Q: What does BEEF-vdW give for a slab model of the (001) surface of NiBiSe (~9 Å thick, outermost Bi replaced by As)?
A: The work function is 4.92 eV.

Q: What does HSE06 hybrid DFT give for the (110) chalcopyrite ZnSnN2 surface (I-42d) (film thickness 5.0 Å)?
A: The ionization energy is 5.92 eV.

Q: What does r2SCAN meta-GGA give for the (11-20) BaCuZn2 surface (R3m) (film thickness 6.5 Å)?
A: The work function is 2.15 eV.

Q: What does PET-OMat-S (machine-learned potential) give for the neutral V_{C} defect in a sheet of Ta2CS2 (pure-element reservoirs, 35-atom supercell)?
A: The defect formation enthalpy ΔHf is 1.83 eV.

Task: estimate the HISS result for the W_{Pd} defect in PdAl (P2_13) (1-in-16 replacement).
Answer: D(E) averaged from about 0.4 eV below to about 0.4 eV above EF 0.249 states/eV per atom

Task: estimate the HSE06 hybrid DFT result for Au2Zn2In (P4/mbm).
Answer: D(E) averaged from about 0.2 eV below to about 0.2 eV above EF 0.218 states/eV per atom

Task: estimate the r2SCAN+rVV10 result for B6P5N (P-62m).
Answer: me* 0.21 m_0

When bulk ScCuO2 (3-layer polytype, R-3m) is measured, the optical gap is 3.88 eV (powder, UV-vis absorption spectra).
Q: What does vdW-DF3-opt2 give for the (11-20) surface of delafossite ScCuO2 (R-3m) (8.0 Å film)?
A: The calculated E_gap is 2.20 eV.